Sc2InSe [R-3m] / DFT-PBEsol / density of states N(E) averaged over approximately EF ± 0.2 eV: 0.555 states/eV per atom / average vF: 3.763 10⁵ m/s / GH: 38.80 GPa / Hill Young's modulus EH: 99.44 GPa / second-order elastic constant C11: 125.3 GPa / second-order elastic constant C12: 35.65 GPa
CuZr2Sb3 [P-4m2] / DFT (LDA) / density of states N(E) averaged over approximately EF ± 0.4 eV: 0.555 states/eV per atom
corundum-type Ti2O3 [R-3c] / DFT-PBEsol / average volume per atom: 10.2 A^3/atom [experiment: volume = 10.53 Å³/atom (diffraction)]
V8Zn [I4/mmm], neutral vanadium vacancy (Vac_V) (next to 12 V and 2 Zn), supercell of 27 atoms, under zinc-rich conditions / DFT-PBEsol / defect formation enthalpy ΔHf: 2.56 eV
Sr8Ag [I4/mmm] / DFT-PBEsol / incompressibility: 13 GPa
Pt2PdSe6 [P-31m], free-standing 2D crystal, 1 layer thick / HSE06+D3(BJ) (remark: doubtful: it includes the strain energy of another functional's geometry) / E_f: -0.21 eV per atom
Ti5V3O16 [P1] / WC (remark: doubtful: it includes the strain energy of another functional's geometry) / E_f: -2.94 eV per atom
CaLa2Au6 [P6/mmm] / PET-OMat-S (machine-learned potential) / GH: 9.90 GPa / Hill Young's modulus EH: 28.21 GPa / second-order elastic constant C11: 112.1 GPa / second-order elastic constant C12: 102.7 GPa / second-order elastic constant C13: 45.09 GPa / second-order elastic constant C33: 52.97 GPa
WCuAl [P3_112] / DFT-HSE06 (remark: doubtful: it includes the strain energy of another functional's geometry) / E_f: 0.27 eV per atom
HfTe5 [Cm], free-standing 2D crystal, 1 layer thick / HSE06+D3 / calculated band gap: 0.81 eV [experiment: bulk HfTe5 (Cmcm): band gap = 0.01 eV (single crystal, 15 K, ARPES)]
Ti2ZrCoRh2 [I4mm] / HSE12 / calculated band gap: 0.00 eV
LaPd2Ge [Pnma], Cd substitutional on Pd (Cd_Pd), 1-in-16 replacement / DFT-HSE06 / density of states N(E) averaged over approximately EF ± 0.4 eV: 0.340 states/eV per atom